compound  space group  system  functional  remark  mean electron effective mass [m_e]  observed
WMo₃Se₂Te₆  Pm  -  rev-vdW-DF2  doubtful  0.51  -
defect chalcopyrite CdGa₂Se₄  -  +4.5% biaxial strain in the (001) plane, other dimensions held  PBEsol  -  0.13  unstrained CdGa2Se4 (I-4): electron mass 0.14 m_e (single crystal, 13 K, analysis of measured exciton spectra)
Ga₇P₄As₃  R3m  -  PBE  -  0.06  -
CsPbBrCl₂ perovskite  P4/mmm  +2.25% uniaxial strain along [001], other dimensions held  r2SCAN  -  0.24  -
InF₃  Pm3̄m  -2.4% biaxial strain in the (001) plane  LDA  -  0.41  -
InGaAl₂O₆  R3  -  PBEsol  -  0.29  -
Ga₃P₂N  Cc  +3% uniaxial strain along [100], other dimensions held  PBEsol  -  0.10  -
MoCl₆  Im3̄m  -  LDA  -  1.54  -
Ga₃AlP₄  P3m1  -  PBEsol  doubtful  0.33  -
quartz-type GaPO₄  -  +1.2% biaxial strain in the (0001) plane  LDA  -  0.55  -
InGaAlN₃  P3m1  -1.5% biaxial strain in the (0001) plane  PBE  -  0.13  -
NaLiTa₂O₆  R3  -  PBEsol  doubtful  0.83  -
cubic SrTiO₃  Pm3̄m  -  optB88-vdW  -  0.58  electron mass 1.8 mₑ (roughly, a density-of-states mass, at light doping, below 9 K, from the electronic specific heat, on Nb-doped single crystals)
MoSeTe  Pm  -  rev-vdW-DF2  doubtful  0.58  -
Ga₅AlAs₆  P3m1  -0.8% uniaxial strain along [1-100]  PBE+D3(BJ)  doubtful: the gap is so narrow that the bands may be inverted  0.02  -
Cs₂KYCl₆  Fm3̄m  -  PBEsol  doubtful: the result may have an error that comes from the set-up or the analysis  0.83  -